{"formula": "NbVO₄", "sg": "Cmmm, no. 65", "case": "-1% (010) biaxial strain", "xc": "PBEsol", "density of electronic states g(E) within roughly 0.2 eV on either side of the Fermi level [states/eV per atom]": 0.550, "spin polarization around the Fermi energy [%]": 81.38, "maximum local spin moment [Bohr magnetons]": 1.446, "total energy per atom referenced to zero strain [meV atom⁻¹]": 4.050, "avg. in-plane stress (+ = tension) [GPa]": -5.810}
{"formula": "Ni₃Mn₃AsP₂", "sg": "P6̄, no. 174", "case": "-1.2% (0001) biaxial strain", "xc": "PBEsol", "density of electronic states g(E) within roughly 0.2 eV on either side of the Fermi level [states/eV per atom]": 0.579, "spin polarization around the Fermi energy [%]": -57.25, "maximum local spin moment [Bohr magnetons]": 2.233, "total energy per atom referenced to zero strain [meV atom⁻¹]": 3.289, "avg. in-plane stress (+ = tension) [GPa]": -3.798}
{"formula": "WPbO₅", "sg": "Pmn2₁, no. 31", "case": "at 6 GPa", "xc": "PBEsol", "volume [A^3/atom]": 14.5}
{"formula": "hexagonal Laves phase Fe₂Ti", "case": "(0001)-plane biaxial strain: -2.4%, cell clamped out of plane", "xc": "EAM (force field)", "total energy per atom referenced to zero strain [meV atom⁻¹]": 21.45, "avg. in-plane stress (+ = tension) [GPa]": -11.30}
{"formula": "ordered KTa₀.₅Nb₀.₅O₃", "sg": "Pm, no. 6", "case": "(001)-plane biaxial strain: -4.5%, cell clamped out of plane", "xc": "PBEsol", "remark": "doubtful", "electron effective mass m* [m0]": 0.38}
{"formula": "half-Heusler MnIrSb", "xc": "revPBE", "magnetization M [μ_B/atom]": 1.02, "expt.": "saturation moment per atom 1.27 μB (C1_b half-Heusler)"}
{"formula": "Tl3ClBr2", "sg": "P-6m2", "case": "+2.4% biaxial strain in the (0001) plane, other dimensions held", "xc": "rSCAN", "harmonic mean of the directional hole effective masses [m0]": 0.483}
{"formula": "TiZrHfN₃", "sg": "Imm2, no. 44", "case": "+1.6% (001) biaxial strain", "xc": "PBE", "volume [A^3/atom]": 11.5}
{"formula": "ordered Sn₀.₅Si₀.₅O₂", "sg": "I4₁/amd, no. 141", "xc": "PW91", "heat of formation [eV per atom]": -2.04}
{"formula": "LuTlTe₂", "sg": "R3̄m, no. 166", "xc": "PET-OMat-S (machine-learned potential)", "remark": "without LO-TO splitting", "maximum zone-center phonon frequency (no LO-TO splitting) [1/cm]": 131}
{"formula": "FePtNi6", "sg": "Fm-3m", "xc": "PBEsol", "density of electronic states g(E) within roughly 0.2 eV on either side of the Fermi level [states/eV per atom]": 1.198, "spin polarization around the Fermi energy [%]": -69.88, "maximum local spin moment [Bohr magnetons]": 3.010}
{"formula": "AlSb", "sg": "F-43m", "xc": "PBE0", "computed band gap [eV]": 2.40, "expt.": "band gap 1.62 eV (300 K)"}
{"formula": "TaSi₂", "sg": "Fddd, no. 70", "xc": "CHGNet 0.3.0 (machine-learned potential)", "lowest optical phonon frequency at Γ (imaginary shown as negative) [1/cm]": 65.75}
{"formula": "HfSSe", "sg": "P2₁/m, no. 11", "case": "ε_[001] = -1.6%, uniaxial", "xc": "PBE+D3(BJ)", "first-shell Hf bond distance (max.) [Å]": 2.674, "mean transverse normal strain [%]": 0.292}
{"formula": "Nb₂HfN₃", "sg": "P3̄m1, no. 164", "xc": "PBEsol", "volume [A^3/atom]": 10.8}
{"formula": "ordered Ge₀.₂₅Si₀.₇₅", "sg": "Pm, no. 6", "xc": "GFN1-xTB (tight binding)", "volume [A^3/atom]": 22.5}
{"formula": "fcc Ti", "xc": "PBEsol", "volume [A^3/atom]": 16.7, "expt.": "Ti (P63/mmc): volume 17.66 Å³/atom (diffraction)"}
{"formula": "SnLi₈O₆", "sg": "P6₃cm, no. 185", "xc": "PBE+U", "electron effective mass m* [m0]": 0.61}
{"formula": "Al₂YLaO₆", "sg": "I4̄2m, no. 121", "xc": "PBEsol", "remark": "without LO-TO splitting", "maximum zone-center phonon frequency (no LO-TO splitting) [1/cm]": 757}
{"formula": "Sn₂Cd₃Ag₃", "sg": "Pmm2, no. 25", "xc": "PET-OMAD-S (machine-learned potential)", "remark": "doubtful: it relaxed to a cell whose proportions differ from the given one's by over 8%", "heat of formation [eV per atom]": 0.01}
{"formula": "Ge₂Sb₂S₅", "sg": "Cm, no. 8", "case": "+1% (001) biaxial strain", "xc": "r2SCAN", "computed minimum direct band gap [eV]": 0.400}
{"formula": "MnFeB8", "sg": "P2/m", "case": "+2.25% shear strain between [100] and [010]", "xc": "PBE", "mean nearest-neighbor separation [Å]": 1.768, "distance from boron to the closest atom in its first coordination shell [Å]": 1.706, "first-shell B bond distance (max.) [Å]": 2.156}
{"formula": "2H-WS2", "sg": "P63/mmc", "xc": "r2SCAN+rVV10", "lowest optical phonon frequency at Γ (imaginary shown as negative) [1/cm]": 25.20}
{"formula": "AlGa₂Sb₃", "sg": "P3m1, no. 156", "case": "P3m1 ordered phase, 33% dissimilar pairs", "xc": "PET-OMAD-S (machine-learned potential)", "volume [A^3/atom]": 28.7}